Benchmark for Ca7CuPt2O12 (C2)

Volume. In the lab it is 12.37 Å³/atom (diffraction). Calculations give 12.4 Å³/atom with r2SCAN+rVV10 and 12.55 Å³/atom with r2SCAN.